AgKSiO3 (C2/c, No. 15) was studied in r2SCAN meta-GGA, where its volume per atom equals 14 Å^3/atom.
When Al (Fm-3m) is measured, the volume is 16.60 Å³/atom (diffraction). hcp Al (P6_3/mmc, No. 194) was studied in MACE-MPA-0 (machine-learned potential), where its volume per atom equals 16 Å^3/atom.
Within MACE-MPA-0 (machine-learned potential), ZrS2 (P21/c) is found to have a volume per atom of 20 Å^3/atom.
AlGa2BP4 (Pm, No. 6) was studied in DFT (PBE), where its volume per atom equals 18 Å^3/atom.
Within r2SCAN meta-GGA, ZnHgBeTe3 (Cm, No. 8) is found to have a volume per atom of 28 Å^3/atom.
Experiment gives AlLaO3 (R-3c) a volume of 11.05 Å³/atom (diffraction). Within MACE-MPA-0 (machine-learned potential), rhombohedral AlLaO3 (R-3c, No. 167) is found to have a volume per atom of 11 Å^3/atom.
In the lab, HfSiO4 (I41/amd) shows a volume of 10.73 Å³/atom (diffraction). Within r2SCAN meta-GGA, HfSiO4 (Cmmm, No. 65) is found to have a volume per atom of 10 Å^3/atom.
Within DFT-LDA, YAl3N4 (Pmmm) is found to have a volume per atom of 10 Å^3/atom.
Experimentally, TlInSe2 (I4/mcm) has a volume of 27.77 Å³/atom (diffraction). Within DFT (PBE), tetragonal TlInSe2 (I4/mcm) is found to have a volume per atom of 30 Å^3/atom.
Within r2SCAN meta-GGA, PbSrTl2I6 (C2/m, No. 12) is found to have a volume per atom of 43 Å^3/atom.
Cd2Ni5Zn5 (P-3m1) was studied in MACE-MPA-0 (machine-learned potential), where its volume per atom equals 15 Å^3/atom.
When MoSi2 (I4/mmm) is measured, the volume is 13.42 Å³/atom (diffraction). hexagonal MoSi2 was studied in PET-MAD-S 1.6 (machine-learned potential), where its volume per atom equals 13 Å^3/atom.
Within r2SCAN meta-GGA, ordered GaTa0.25Nb0.75O4 (I-42m, No. 121) is found to have a volume per atom of 12 Å^3/atom.
WTa (Cmmm, No. 65) was studied in MACE-MPA-0 (machine-learned potential), where its volume per atom equals 17 Å^3/atom.
In experiments on HfO2 (P21/c), the volume is 11.53 Å³/atom (diffraction). Within PET-OMAD-S (machine-learned potential), monoclinic HfO2 (P21/c) is found to have a volume per atom of 11 Å^3/atom.
In the lab, RuSrO3 (Pnma) shows a volume of 12.08 Å³/atom (diffraction). Within DFT (PBEsol), tetragonal perovskite RuSrO3 (I4/mcm, No. 140) is found to have a volume per atom of 12 Å^3/atom.
WMoReO9 (P3m1, No. 156) was studied in r2SCAN meta-GGA, where its volume per atom equals 14 Å^3/atom.
Within r2SCAN meta-GGA, Ga2AsCl (Pmn2_1, No. 31) is found to have a volume per atom of 26 Å^3/atom.
CdMg2PI2Cl (P4/mmm, No. 123) was studied in DFT (PBE), where its volume per atom equals 27 Å^3/atom.
Within r2SCAN+D3(BJ), W3NbSe2S6 (Pm, No. 6) is found to have a volume per atom of 19 Å^3/atom.
ZrTe2 (P-3m1, No. 164) was studied in PBE+D3(BJ), where its volume per atom equals 28 Å^3/atom.
ordered Cd0.4Hg0.6Se0.2Te0.8 (Imm2, No. 44) was studied in DFT (PBE), where its volume per atom equals 36 Å^3/atom.
Within PET-OMat-S (machine-learned potential), ordered Cd0.5Zn0.5 (P-6m2, No. 187) (remark: doubtful: it relaxed to a cell whose proportions differ from the given one's by over 8%) is found to have a volume per atom of 19 Å^3/atom.
MoRu (Pm-3m) was studied in r2SCAN meta-GGA (remark: doubtful), where its volume per atom equals 15 Å^3/atom.